{"compound": "Ti8C5", "space_group": "R-3m", "system": "+3% biaxial strain in the (0001) plane", "method": "GFN1-xTB (tight binding)", "strain energy [meV per atom]": 22.01, "average in-plane stress (σxx + σyy)/2 (tensile > 0) [GPa]": 9.230}
{"compound": "GaInSeTe", "space_group": "P6̄m2", "system": "+3.6% uniaxial strain along [11-20], other dimensions held", "method": "HSEsol", "remark": "doubtful: the step to a band edge, which was taken from another method's bands, may not hold here", "calculated bandgap energy [eV]": 0.0}
{"compound": "CoMo₃", "space_group": "P4/mmm", "system": "on the lattice of Fe3Co", "method": "vdW-DF-C09", "net magnetic moment μ [μB/atom]": 0.2}
{"compound": "RuNb", "space_group": "R3̄m", "method": "r2SCAN", "average DOS within approximately ±0.2 eV of the Fermi level [states/eV per atom]": 1.226, "mean magnitude of the group velocity on the Fermi surface [10⁵ m/s]": 4.226}
{"compound": "VTi₃O₈", "space_group": "P6₃mc", "method": "r2SCAN", "highest spin magnetic moment among all atomic sites [μ_B]": 0.910}
{"compound": "LiNbO3-type TaLiO₃", "system": "+1.2% biaxial strain in the (11-20) plane", "observed": "unstrained TaLiO3 (R3c): volume = 10.57 Å³/atom (293 K, diffraction)", "method": "PET-OMAD-S+D3(BJ) (machine-learned potential)", "V/N [A^3/atom]": 10}
{"compound": "AlB₃Sb₄", "space_group": "Imm2", "method": "PBE+D3(BJ)", "average DOS within approximately ±0.2 eV of the Fermi level [states/eV per atom]": 0.282}
{"compound": "InAl3As4", "space_group": "Cm", "system": "-1% uniaxial strain along [001]", "method": "revTPSS", "calculated direct band gap [eV]": 1.538}
{"compound": "Ru₂CaSrO₆", "space_group": "Imm2", "system": "-1.5% uniaxial strain along [100]", "method": "r2SCAN", "unit cell dimension a [Å]": 5.414, "b-axis lattice constant [Å]": 7.753, "unit cell dimension c [Å]": 5.613, "ρ [g/cm^3]": 6.002, "avg. NN distance rNN [Å]": 2.063, "shortest Ru nearest-neighbour distance [Å]": 1.977}
{"compound": "TiSi₂O₆", "space_group": "C222", "system": "-2% biaxial strain in the (001) plane", "method": "rigid-ion Morse (force field)", "V/N [A^3/atom]": 15}
{"compound": "Pb₂SeTe", "space_group": "P4/mmm", "system": "-0.75% uniaxial strain along [110]", "method": "PBE", "strain energy [meV per atom]": 0.660, "σ (uniaxial, tension positive) [GPa]": -0.851}
{"compound": "AlGa₂InO₆", "space_group": "Cm", "system": "-1% biaxial strain in the (010) plane", "method": "revPBE+D3(BJ)", "electron band mass [m_0]": 0.26}
{"compound": "Si₇Ge", "space_group": "P4̄3m", "method": "r2SCAN", "V/N [A^3/atom]": 20}
{"compound": "TiZrO4", "space_group": "R-3m", "system": "at 5 GPa", "observed": "TiZrO4 (alloy, Pbcn) at ambient pressure: band gap = 3.65 eV (diffuse reflectance at room temperature)", "method": "PBEsol", "calculated direct band gap [eV]": 1.835}
{"compound": "Rh₂CaO₄", "space_group": "Fd3̄m", "system": "+4.5% shear strain between [001] and [110]", "method": "PBE", "avg. NN distance rNN [Å]": 2.094, "shortest O nearest-neighbour distance [Å]": 2.069, "maximum first-shell O–neighbour separation r_max [Å]": 2.257}
{"compound": "AuSbBr4", "space_group": "P2/m", "system": "at 1 GPa", "method": "LDA", "unit cell dimension a [Å]": 6.294, "b-axis lattice constant [Å]": 3.942, "unit cell dimension c [Å]": 6.774, "ρ [g/cm^3]": 6.322, "avg. NN distance rNN [Å]": 2.730, "mean distance d_avg of the 6 nearest atoms from the Au site [Å]": 2.725}
{"compound": "CuSbSe₂", "space_group": "P3m1", "method": "AM05", "V/N [A^3/atom]": 26}
{"compound": "MgEu", "space_group": "Pm-3m", "system": "-2% uniaxial strain along [001]", "method": "PBE", "frequency of the lowest Γ-point optical mode (negative values denote imaginary frequencies) [cm⁻¹]": 177.6}
{"compound": "Tl4PbTe3", "space_group": "I4/mcm", "observed": "band gap = 0.19 eV (tetragonal, single crystal, ellipsometry / UV-vis diffuse reflectance)", "method": "r2SCAN", "calculated bandgap energy [eV]": 0.5}
{"compound": "beta-FeB", "space_group": "Pnma", "observed": "ordered moment = 1.1 μB (for Fe, 4 K, magnetisation)", "method": "BLYP", "average DOS within approximately ±0.2 eV of the Fermi level [states/eV per atom]": 0.809, "near-EF spin polarization [%]": -75.64, "highest spin magnetic moment among all atomic sites [μ_B]": 1.184}
{"compound": "GeSb₂Se₂Te₂", "system": "2D sheet, +2% uniaxial strain in its plane, at right angles to a shortest lattice vector", "method": "rVV10", "remark": "doubtful", "electron affinity [eV]": 4.3}
{"compound": "HfPtS4", "space_group": "P2/m", "method": "PBE+D3(BJ)", "reciprocal of the direction-averaged inverse hole effective mass [m_0]": 0.576}
{"compound": "Al₂AsN", "space_group": "P4/mmm", "system": "-3% uniaxial strain along [100]", "method": "LDA", "remark": "without LO-TO splitting", "highest phonon wavenumber at q = 0 (without LO–TO splitting) [cm⁻¹]": 484}
{"compound": "Cs₂ClBr", "space_group": "P4/mmm", "system": "-1.5% biaxial strain in the (001) plane", "method": "MACE-MPA-0 (machine-learned potential)", "V/N [A^3/atom]": 39}